{"compound": "InAlPAs", "space_group": "No. 156", "system": "+4.5% uniaxial strain along [11-20]", "method": "GW (G0W0 from PBE)", "theoretical band gap [eV]": 0.87}
{"compound": "BiBa2NbO6", "space_group": "No. 123", "method": "HSE", "theoretical band gap [eV]": 0.00, "observed": "BiBa2NbO6 (double perovskite, R-3): band gap 2.8 eV (film, 300 K, UV-vis-NIR absorption)"}
{"compound": "Mn2Ni4PbGa", "space_group": "No. 166", "method": "vdW-DF-cx", "theoretical band gap [eV]": 0.00}
{"compound": "MoP2", "space_group": "No. 12", "system": "+3% biaxial strain in the (001) plane", "method": "r²SCAN", "theoretical band gap [eV]": 0.00, "observed": "unstrained MoP2 (orthorhombic Cmc21): band gap 0 eV (metallic, no gap)"}
{"compound": "CrBr2", "space_group": "P-3m1", "method": "r²SCAN", "theoretical band gap [eV]": 0.00}
{"compound": "Ti2CTe2", "space_group": "I4/mmm", "system": "at 6 GPa", "method": "RPBE", "theoretical band gap [eV]": 0.00}
{"compound": "rutile SnO2", "space_group": "P42/mnm", "system": "+1% uniaxial strain along [100]", "method": "PBE+D3", "theoretical band gap [eV]": 0.90, "observed": "unstrained SnO2 (P42/mnm): band gap 3.6 eV (300 K, optical)"}
{"compound": "As2SeTe2", "space_group": "No. 160", "method": "DFT-LDA", "remark": "doubtful: the gap is so narrow that the bands may be crossed or inverted", "theoretical band gap [eV]": 0.13, "observed": "As2SeTe2 (amorphous): optical gap 0.83 eV (298 K, photon energy where absorption coefficient is about 8 cm-1, optical transmission)"}